Simulation summary

[PET-MAD-S 1.6 (machine-learned potential)] CuSn4 (space group No. 68), uniaxial [010] strain of -1% (remark: doubtful; without LO-TO splitting): highest-frequency Γ mode without LO–TO splitting = 159 cm-1
[GGA-PBEsol] 2H-CuAlO2 (space group No. 194), +2% (11-20) biaxial strain (remark: without LO-TO splitting): highest-frequency Γ mode without LO–TO splitting = 808 cm-1; vs experimental value: unstrained CuAlO2 (delafossite 3R, R-3m): highest zone-centre phonon = 773 cm⁻¹ (powder, 300 K, Raman spectroscopy)
[HSE] ordered Cd0.75Zn0.25Se (space group No. 160) (remark: without LO-TO splitting): highest-frequency Γ mode without LO–TO splitting = 222 cm-1
[HSE] TaW3Mo4 (space group No. 47), (100) biaxial strain, ε_∥ = +1.5%, ε_⊥ = 0 (remark: without LO-TO splitting): highest-frequency Γ mode without LO–TO splitting = 255 cm-1
[MACE-MPA-0 (machine-learned potential)] Ta2BeCo3 (space group No. 166), lattice fixed to that of Ta2BeNb3 (remark: without LO-TO splitting): highest-frequency Γ mode without LO–TO splitting = 423 cm-1
[r2SCAN+D3(BJ)] α-As2Te3 (space group No. 12) (remark: without LO-TO splitting): highest-frequency Γ mode without LO–TO splitting = 204 cm-1; vs experimental value: highest zone-centre phonon = 200 cm⁻¹ (alpha, monoclinic, powder, 300 K, Raman spectroscopy)
[BEEF-vdW] ZrRuRhGa (space group No. 216) (remark: without LO-TO splitting): highest-frequency Γ mode without LO–TO splitting = 205 cm-1
[GGA-PBEsol] AuZn2AlTe4 (space group I-42m) (remark: without LO-TO splitting): highest-frequency Γ mode without LO–TO splitting = 309 cm-1
[GGA-PBEsol] Cu4Zn2Sn2Se7S (space group P1) (remark: without LO-TO splitting): highest-frequency Γ mode without LO–TO splitting = 304 cm-1
[HSE] TiAgAl (space group No. 194), lattice fixed to that of TiPdAl (remark: without LO-TO splitting): highest-frequency Γ mode without LO–TO splitting = 315 cm-1
[PET-MAD-S 1.6+D3(BJ) (machine-learned potential)] ordered AlP0.6As0.4 (space group No. 44) (remark: without LO-TO splitting): highest-frequency Γ mode without LO–TO splitting = 450 cm-1
[HSE] Li2HgSiSSe3 (space group No. 8) (remark: without LO-TO splitting): highest-frequency Γ mode without LO–TO splitting = 503 cm-1
[r2SCAN+rVV10] rhombohedral graphite (C) (space group No. 166), shear strain of +3.38% between the [1-100] and [11-20] directions (remark: without LO-TO splitting): highest-frequency Γ mode without LO–TO splitting = 1615 cm-1; vs experimental value: unstrained C (diamond, Fd-3m): highest zone-centre phonon = 1332 cm⁻¹ (single crystal, T2g, Raman)
[r²SCAN] Ca2TlIO6 (space group No. 146) (remark: without LO-TO splitting): highest-frequency Γ mode without LO–TO splitting = 689 cm-1
[GGA-PBEsol] NiAg5 (space group No. 65), +0.75% (001) biaxial strain (remark: without LO-TO splitting): highest-frequency Γ mode without LO–TO splitting = 195 cm-1
[GGA-PBEsol] IrNiCu (space group No. 156), lattice fixed to that of CoNiCu (remark: without LO-TO splitting): highest-frequency Γ mode without LO–TO splitting = 339 cm-1
[GGA-PBEsol] GaAlB3N5 (space group No. 160), pressurized to 20 GPa (remark: without LO-TO splitting): highest-frequency Γ mode without LO–TO splitting = 1285 cm-1
[r²SCAN] CsCuSe (space group No. 63) (remark: without LO-TO splitting): highest-frequency Γ mode without LO–TO splitting = 332 cm-1
[PET-OMAD-S+D3(BJ) (machine-learned potential)] ordered CaGe0.5Si0.5N2 (space group No. 82) (remark: without LO-TO splitting): highest-frequency Γ mode without LO–TO splitting = 844 cm-1
[PET-OMat-S (machine-learned potential)] γ'-MoC (space group P63/mmc), at 8 GPa (remark: without LO-TO splitting): highest-frequency Γ mode without LO–TO splitting = 733 cm-1
[HISS] Pt4Cu (space group No. 87) (remark: without LO-TO splitting): highest-frequency Γ mode without LO–TO splitting = 193 cm-1
[HSE] SrGe2Te3 (space group No. 164) (remark: without LO-TO splitting): highest-frequency Γ mode without LO–TO splitting = 164 cm-1
[HSE] ordered ScAs0.25Sb0.75 (space group No. 65) (remark: without LO-TO splitting): highest-frequency Γ mode without LO–TO splitting = 273 cm-1
[HSE] R-phase BiFeO3, uniaxial [0001] strain of -1% (remark: without LO-TO splitting): highest-frequency Γ mode without LO–TO splitting = 676 cm-1; vs experimental value: unstrained BiFeO3 (rhombohedral R3c): highest zone-centre phonon = 525 cm⁻¹ (bulk sample, E mode, Raman spectroscopy)
[HSE] BeCdGe2As4 (space group I-4), -1% uniaxial strain along [001] (remark: without LO-TO splitting): highest-frequency Γ mode without LO–TO splitting = 481 cm-1
[MACE-MPA-0 (machine-learned potential)] ZnPt2In (space group No. 25), +1% (010) biaxial strain (remark: without LO-TO splitting): highest-frequency Γ mode without LO–TO splitting = 178 cm-1
[HISS] CaNiSi2 (space group No. 166) (remark: without LO-TO splitting): highest-frequency Γ mode without LO–TO splitting = 351 cm-1
[r²SCAN] Li2PdH6 (space group Fm-3m) (remark: without LO-TO splitting): highest-frequency Γ mode without LO–TO splitting = 2041 cm-1
[GGA-PBEsol] MgZn5S4Se2 (space group P3m1), -1% biaxial strain in the (0001) plane (remark: without LO-TO splitting): highest-frequency Γ mode without LO–TO splitting = 392 cm-1
[r²SCAN] cotunnite-type MgH2 (remark: without LO-TO splitting): highest-frequency Γ mode without LO–TO splitting = 1304 cm-1
[GGA-PBEsol] Re2FeSn3 (space group No. 65), lattice fixed to that of Mn2FeSn3 (remark: without LO-TO splitting): highest-frequency Γ mode without LO–TO splitting = 286 cm-1
[SevenNet-l3i5 (machine-learned potential)] rutile RuO2, +1.5% (110) biaxial strain (remark: without LO-TO splitting): highest-frequency Γ mode without LO–TO splitting = 563 cm-1; vs experimental value: unstrained RuO2 (rutile, P42/mnm): highest zone-centre phonon = 715 cm⁻¹ (B2g, highest of Raman-active modes only, Raman scattering)